First-principles data

crystal & space group & system & experiment & method & result \\
\hline
C2K2Pd & P-3m1, No. 164 & - & a = 5.076 Å (4 K, neutron powder diffraction) & PBEsol & density 2.959 g/cm^3; average nearest-neighbor distance 2.096 Å; unit-cell parameter a 5.085 Å; lattice parameter c 5.227 Å; ⟨d⟩ from the K site to its 12 NNs 3.357 Å \\
HfNbO4 & R-3m, No. 166 & - & - & PBEsol & density 9.046 g/cm^3; average nearest-neighbor distance 2.134 Å; unit-cell parameter a 3.575 Å; lattice parameter c 33.38 Å; ⟨d⟩ from the Nb site to its 8 NNs 2.140 Å \\
AgAu2Br8Li & P-1, No. 2 & - & - & PBE+D3(BJ) & density 5.952 g/cm^3; average nearest-neighbor distance 2.526 Å; unit-cell parameter a 4.083 Å; cell parameter along the b axis 6.680 Å; lattice parameter c 11.78 Å; d_avg (Br site to first-shell neighbours) 2.655 Å \\
hexagonal Mn5Si3 & P63/mcm & - & density 5.985 g/cm³ (X-ray), a = 6.912, c = 4.81 Å (hexagonal) & PBE & density 6.061 g/cm^3; average nearest-neighbor distance 2.393 Å; unit-cell parameter a 6.891 Å; lattice parameter c 4.783 Å; d_avg (Mn site to first-shell neighbours) 2.684 Å \\
Li3Mg & Fm-3m, No. 225 & - & - & LDA & density 0.992 g/cm^3; average nearest-neighbor distance 2.906 Å; unit-cell parameter a 6.711 Å; ⟨d⟩ from the Mg site to its 8 NNs 2.906 Å \\
Pb2FeTeO6 & Fm-3m & - & - & PBEsol & density 8.883 g/cm^3; average nearest-neighbor distance 2.166 Å; unit-cell parameter a 8.035 Å; ⟨d⟩ from the Pb site to its 12 NNs 2.841 Å \\
As2Ga3Sb & I-4m2, No. 119 & - & - & PBE & density 5.155 g/cm^3; average nearest-neighbor distance 2.540 Å; unit-cell parameter a 4.183 Å; lattice parameter c 17.70 Å; ⟨d⟩ from the Sb site to its 4 NNs 2.642 Å \\
Ag6CTe & P-6m2, No. 187 & - & - & PBE & density 8.298 g/cm^3; average nearest-neighbor distance 2.486 Å; unit-cell parameter a 4.654 Å; lattice parameter c 8.395 Å; ⟨d⟩ from the Te site to its 5 NNs 2.755 Å \\
Zr3Sn3N8 & R3 & - & - & r²SCAN & density 5.663 g/cm^3; average nearest-neighbor distance 2.055 Å; unit-cell parameter a 10.69 Å; lattice parameter c 6.600 Å; ⟨d⟩ from the Sn site to its 4 NNs 2.062 Å \\
rock-salt MgS & Fm-3m, No. 225 & - & density 2.68 g/cm³ (cubic, theoretical density), a = 5.19 Å (NaCl, 298 K) & PBEsol & density 2.694 g/cm^3; average nearest-neighbor distance 2.590 Å; unit-cell parameter a 5.180 Å; ⟨d⟩ from the Mg site to its 6 NNs 2.590 Å \\
Hg6S5Se & P3m1, No. 156 & - & - & LDA & density 7.928 g/cm^3; average nearest-neighbor distance 2.528 Å; unit-cell parameter a 4.144 Å; lattice parameter c 20.32 Å; ⟨d⟩ from the Hg site to its 4 NNs 2.539 Å \\
L11 PdPt & - & - & - & PBEsol & density 17.00 g/cm^3; average nearest-neighbor distance 2.748 Å; unit-cell parameter a 2.748 Å; lattice parameter c 13.51 Å; ⟨d⟩ from the Pd site to its 12 NNs 2.751 Å \\
FeLi2S3 & C2/m, No. 12 & - & - & PBEsol & density 3.112 g/cm^3; average nearest-neighbor distance 2.332 Å; unit-cell parameter a 5.946 Å; cell parameter along the b axis 10.34 Å; lattice parameter c 6.104 Å; angle β between the conventional lattice vectors a and c 109.3 deg \\
rock-salt SSn & Fm-3m, No. 225 & - & a = 5.8 Å (NaCl type, 298 K); SSn (orthorhombic, Pnma): density 5.22 g/cm³ (298 K) & PBEsol & density 5.303 g/cm^3; average nearest-neighbor distance 2.869 Å; unit-cell parameter a 5.737 Å; ⟨d⟩ from the S site to its 6 NNs 2.869 Å \\
ordered PdTeSe0.5S0.5 & P3m1, No. 156 & P3m1 chemical order, 25% hetero-pairs & - & PBE+D3(BJ) & density 7.763 g/cm^3; average nearest-neighbor distance 2.581 Å; unit-cell parameter a 3.871 Å; lattice parameter c 19.09 Å \\
F2N2SnV & Pm, No. 6 & - & - & PBEsol & density 5.300 g/cm^3; average nearest-neighbor distance 1.984 Å; unit-cell parameter a 4.773 Å; cell parameter along the b axis 3.165 Å; lattice parameter c 4.887 Å; angle β between the conventional lattice vectors a and c 90.88 deg \\